{"compound": "double perovskite Cs2CuBiCl6", "space_group": "Fm-3m", "method": "WC", "energy of formation [eV/atom]": -1.60}
{"compound": "Li4Sr4Bi3Sb", "space_group": "I4mm", "system": "+1.5% uniaxial strain parallel to [100]", "method": "GW (G0W0 from r2SCAN)", "calculated band gap [eV]": 1.49}
{"compound": "Mg4Ag3Ge", "space_group": "R-3m", "method": "r2SCAN", "energy of formation [eV/atom]": -0.18}
{"compound": "ordered Rb0.5Li0.5HBrCl", "space_group": "C2", "system": "C2 site ordering, fraction of unlike pairs = 22%", "method": "HSE06", "volume [Å³/atom]": 26.7}
{"compound": "MnO", "space_group": "R-3m", "method": "PBEsol", "volume [Å³/atom]": 10.4, "expt.": "MnO (Fm-3m): volume = 11.02 Å³/atom (diffraction)"}
{"compound": "YFe3B4O12", "space_group": "R32", "system": "at 16 GPa", "method": "CHGNet 0.3.0 (machine-learned potential)", "volume [Å³/atom]": 9.4}
{"compound": "NaCu2VS4", "space_group": "P-42m", "system": "+2.4% strain along the [110] axis, no transverse cell relaxation", "method": "PBEsol", "remark": "doubtful", "hole mass (harmonic mean over directions) [m_e]": 0.812}
{"compound": "BaMgZnGa2", "space_group": "F222", "method": "r2SCAN", "density of states within about 0.4 eV of the Fermi level [states/eV per atom]": 0.423, "energy relative to the I-4m2 order [meV/atom]": -3.895}
{"compound": "SnIBr2", "space_group": "C2/m", "method": "rev-vdW-DF2", "calculated band gap [eV]": 1.61}
{"compound": "KCo2Se2", "space_group": "I4/mmm", "method": "PBEsol", "density [g/cm³]": 5.539, "mean distance to the nearest neighbour [Å]": 2.514, "lattice constant a [Å]": 3.810, "lattice constant c [Å]": 13.01, "mean distance from the K site to its 20 nearest neighbours [Å]": 3.598, "expt.": "a = 3.841, c = 13.802 Å (synchrotron powder diffraction)"}
{"compound": "Fe3Al5", "space_group": "Cmmm", "method": "r2SCAN", "density of states within about 0.4 eV of the Fermi level [states/eV per atom]": 0.500, "spin polarisation near the Fermi level [%]": -34.39, "largest spin moment on one atom [μB]": 1.771}
{"compound": "Hf3Fe2Ni", "space_group": "I4/mmm", "system": "I4/mmm site ordering, fraction of unlike pairs = 56%", "method": "r2SCAN", "density of states within about 0.4 eV of the Fermi level [states/eV per atom]": 0.653, "energy relative to the P4/mmm order [meV/atom]": 2.020}